Calculated properties

When CuGaTi2O6 (R3, rhombohedral) (biaxially strained by -3.6% in the (10-10) plane, cell otherwise fixed) is calculated with DFT-PBEsol, the mean nearest-neighbour distance is 1.871 Å, the shortest Ti nearest-neighbour distance is 1.851 Å and the first-shell Ti bond distance (max.) is 2.060 Å.
When Cu2Co2TeO6 (C2/m, monoclinic) is calculated with DFT-r2SCAN, the average DOS within approximately ±0.4 eV of the Fermi level is 0.385 states/eV per atom, the near-EF spin polarization is -80.97 % and the maximum atom-resolved spin moment is 2.515 Bohr magnetons.
When VMnFeGa (F-43m) is calculated with rVV10, the E_form is -0.2 eV atom⁻¹.
When Hg2Ga2S3Se (R3m, rhombohedral) is calculated with r²SCAN+D3(BJ), the cell volume per atom is 26 A^3/atom.
We ran DFT-PBEsol on Ca4CuO5 (I4/m, tetragonal) (using the Ca4AgO5 cell parameters) and found that its average DOS within approximately ±0.2 eV of the Fermi level is 0.354 states/eV per atom, its near-EF spin polarization is -82.05 % and its maximum atom-resolved spin moment is 0.529 Bohr magnetons.
We ran MEAM (force field) on Cr5Ni3 (Cmmm) (remark: doubtful: it relaxed to a cell whose proportions differ from the given one's by over 8%; without LO-TO splitting) and found that its highest-frequency Γ mode without LO–TO splitting is 230 cm^-1.
When TiO2 (P63/mmc, hexagonal) is calculated with DFT-r2SCAN, the cell volume per atom is 24 A^3/atom. In experiments on TiO2 (P42/mnm), the volume is 10.41 Å³/atom (diffraction).
We ran DFT-r2SCAN on Li2SiSeO6 (R3, rhombohedral) (using the Li2SiTeO6 cell parameters) and found that its C13 is -3.59 GPa, its C33 is 88.85 GPa, its C44 is 16.71 GPa and its polycrystalline Poisson's ratio ν (Hill average) is 0.227.
We ran DFT-PBEsol on Hf4Fe4Cu2Rh2AlIn3 (Fmm2) (+1% biaxial strain in the (001) plane) and found that its cell volume per atom is 15 A^3/atom.
When ordered MgS0.2Se0.8 (Immm, orthorhombic) is calculated with DFT-r2SCAN, the E_form is -1.5 eV atom⁻¹.
We ran r²SCAN-L on LaCrCl2F4 (I4/mmm, tetragonal) (antiferromagnetic order between adjacent (001) planes) and found that its maximum atom-resolved spin moment is 2.771 Bohr magnetons.
When C15 ZrCr2 (Fd-3m) (+3% biaxial strain in the (111) plane, other dimensions held) is calculated with DFT-r2SCAN, the calculated band-gap energy is 0.0 eV.